First-principles data

Within BEEF-vdW, rhombohedral As$_{2}$Te$_{3}$ (-1.6% biaxial strain in the (0001) plane) (remark: without LO-TO splitting) is found to have an ω$_{max}$(Γ) of 200 cm-1. In experiments on unstrained As2Te3 (R-3m), the highest zone-centre phonon is 198.3 cm⁻¹ (powder, 295 K, Raman scattering).